Computed values

HSE06+D3(BJ) predicts that Li4H16As3PC4O12 (space group #1) (remark: doubtful: the cell isn't fully relaxed) has a calculated VBM–CBM gap of 6.64 eV.
DFT (LDA) predicts that Cd3S2Te (space group #8) (ordered, space group P1) has a calculated VBM–CBM gap of 0.32 eV.
GW (G₀W₀@HSE06) gives CCl4 (space group #121) a calculated VBM–CBM gap of 8.72 eV.
hybrid DFT (HSE06) predicts that ordered Mo0.25W0.75Rh2 (space group #8) (ordered, space group Cm) has a calculated VBM–CBM gap of 0.00 eV.
B3PW91 predicts that barium strontium titanium sulfide (BaSrTiS4) (space group #107) has a calculated VBM–CBM gap of 0.99 eV.
BEEF-vdW gives cobalt iridium germanide (CoIr3Ge2) (space group #187) a calculated VBM–CBM gap of 0.00 eV.
hybrid DFT (HSE06) gives the Cu-In-Sn compound Cu2InSn (space group #26) a calculated VBM–CBM gap of 0.00 eV.
DFT (LDA) predicts that C4H4N8 (space group P21/c) has a calculated VBM–CBM gap of 2.21 eV.
hybrid DFT (HSE06) gives copper indium telluride (CuInTe2) (space group #122) a calculated VBM–CBM gap of 0.96 eV. In experiments on it, the band gap is 1.0 eV.
rSCAN gives In4Al2N3As3 (space group P3m1) a calculated VBM–CBM gap of 0.00 eV.
hybrid DFT (HSE06) gives the Sc-Ir-Co compound ScIrCo2 (space group #123) a calculated VBM–CBM gap of 0.00 eV.
hybrid DFT (HSE06) predicts that GeGaF5 (space group C2/c) (on the lattice of SnGaF5) has a calculated VBM–CBM gap of 5.43 eV.